Formula  Symmetry  Case  Theory  Remark  Result  experiment
tetragonal ScNbGe  I4/mmm  Vac(Ge)^{×} center, supercell size: 30 atoms  r2SCAN meta-GGA  -  average DOS within approximately ±0.4 eV of the Fermi level 0.836 states/eV per atom  -
orthorhombic ordered Mg0.75Zn0.25O  Imm2  -  mBEEF  doubtful: it includes the strain energy of another functional's geometry  formation energy per atom -2.61 eV/atom  -
CaLa3Pt2  Pmc21  -  r2SCAN meta-GGA  -  average DOS within approximately ±0.4 eV of the Fermi level 0.926 states/eV per atom; VRH shear modulus G 15.57 GPa; E_Hill 42.39 GPa; isotropic Poisson ratio (VRH) 0.361; aggregate compressional wave velocity VP 2.956 km/s; aggregate shear-wave velocity VS 1.378 km/s  -
rhombohedral ScO  R-3m  Ta(Sc) center (6-fold site), Ta doping level: 12.5%  HSE06 hybrid DFT  -  theoretical widest DOS gap near the Fermi level EF 0.230 eV; theoretical ε(lowest unoccupied) − ε(highest occupied) 0.230 eV  -
chalcopyrite ZnSiAs2  -  -  HISS  -  theoretical widest DOS gap near the Fermi level EF 2.042 eV; theoretical ε(lowest unoccupied) − ε(highest occupied) 2.042 eV  band gap 1.7 eV (chalcopyrite, 298 K)
tetragonal CaZn2GaAl  I-4m2  -  PET-OMat-S (machine-learned potential)  -  VRH shear modulus G 25.54 GPa; E_Hill 66.63 GPa; C11 75.09 GPa; C12 37.52 GPa; C13 51.56 GPa; C33 88.75 GPa  -
VSe2H  -  Va(V)^{×} center in a sheet, 48 atoms per supercell, pure elements as reference  PET-OMat-S (machine-learned potential)  -  formation enthalpy 5.11 eV  -
rock-salt PbSe  Fm-3m  Y(Pb) center, 1/16 substitution  GGA-PBEsol  doubtful  energy of substitution -2.81 eV  -
LaNiCuSi2  P4/nmm  (100) surface, 4.1 Å film  optPBE-vdW  -  work function φ 3.06 eV  -
SrPd4Si2  P42/mnm  (001) surface, 5.6 Å film  GGA-PBEsol  -  average DOS within approximately ±0.2 eV of the Fermi level 0.395 states/eV per atom  -
tetragonal CuCo2Te4  I4_1/amd  Br(Te) center, 1/16 substitution  r2SCAN meta-GGA  -  cell parameter a 7.572 Å; c 10.69 Å; mean dopant-site bond length (CN = 4) 2.569 Å; change in cell volume per atom -0.019 %  -
half-Heusler LiZnAs  -  (110) facet, 4.2 Å thick layer  r2SCAN meta-GGA  -  E_surf 0.51 J/m2  -
HfTa2SnSe8  P2/m  sheet, 2 layers  r2SCAN+rVV10  -  average DOS within approximately ±0.2 eV of the Fermi level 0.212 states/eV per atom  -
rhombohedral Sc4Pt3Ag  R-3m  -  optPBE-vdW  -  average DOS within approximately ±0.4 eV of the Fermi level 0.735 states/eV per atom  -
tetragonal SrTiN2  P4/nmm  (100) facet, 13.5 Å thick layer  GGA-PBEsol  -  theoretical band gap 1.11 eV  bulk SrTiN2 (P4/nmm): band gap 1.63 eV (polycrystal, optical absorption edge)
orthorhombic MgLa2Co2  Immm  -  GGA-PBEsol  without LO-TO splitting  maximum zone-center phonon frequency (no LO-TO splitting) 241 cm^-1  -
triclinic Cd6SSe4Te  P1  -  r2SCAN meta-GGA  -  theoretical widest DOS gap near the Fermi level EF 1.040 eV; theoretical ε(lowest unoccupied) − ε(highest occupied) 1.040 eV  -
tetragonal HfPd2Si2  I4/mmm  -  r2SCAN meta-GGA  -  average DOS within approximately ±0.2 eV of the Fermi level 0.452 states/eV per atom  -
hexagonal TiCu3Al2  P6_3/mmc  -  PBEsol+DMFT  -  theoretical band gap 0.00 eV  -
rhombohedral MoRu10Co  R-3  Pd(Co) center, 1/4 substitution  GGA-PBEsol  -  energy of substitution 0.00 eV  -
trigonal LaPtSbO6  P312  Vac(Pt)^{×} center, supercell size: 54 atoms  HSE06 hybrid DFT  -  theoretical widest DOS gap near the Fermi level EF 3.256 eV; theoretical ε(lowest unoccupied) − ε(highest occupied) 0.127 eV; total spin moment ms of the cell 4 μB; largest atomic spin magnetic moment 0.311 μB  -
monoclinic Pt5PdAg2  C2/m  -  GGA-PBEsol  -  average DOS within approximately ±0.4 eV of the Fermi level 1.206 states/eV per atom  -
chalcopyrite CdSnP2  I-42d  Se substituting for Sn, 1 in 8  r2SCAN meta-GGA  -  energy of substitution 2.58 eV  -
SnFBr  P21/m  sheet, 1 layer  rVV10  -  cleaving energy 0.62 J/m2  -
FrNa2P  Pmmn  -  r2SCAN meta-GGA  -  orientationally averaged effective hole mass (harmonic average) 1.246 mₑ  -
TiAs2-type HfSb2  -  (010) facet, 3.7 Å thick layer  HSE06 hybrid DFT  doubtful  average DOS within approximately ±0.2 eV of the Fermi level 0.564 states/eV per atom  -
Zn8AlGa  C2/m  -  PET-OMAD-S (machine-learned potential)  -  compression modulus 80 GPa  -
SrGeP2O8  C2/c  neutral P vacancy, 48-atom cell  vdW-DF  -  theoretical widest DOS gap near the Fermi level EF 2.790 eV; theoretical ε(lowest unoccupied) − ε(highest occupied) 0.497 eV  -
layered perovskite Sr2VO4  -  K(Sr) center, 1/10 substitution  HSEsol  -  total spin moment ms of the cell 4 μB; largest atomic spin magnetic moment 0.811 μB  -
hexagonal Ga2S3  P6_1  Au(Ga) center (site 1 of 2), 1/12 substitution  GGA-PBEsol  -  energy of substitution 2.79 eV  -
hexagonal Co7Cu3  P-6m2  -  GGA-PBEsol  -  formation energy per atom 0.09 eV/atom  -
rhombohedral ordered InTe0.5Se0.25S0.25  R3m  Bi(Te) center (site 1 of 2), 1/8 substitution  HSE06+D3(BJ)  doubtful: it includes the strain energy of another functional's geometry  energy of substitution 1.64 eV  -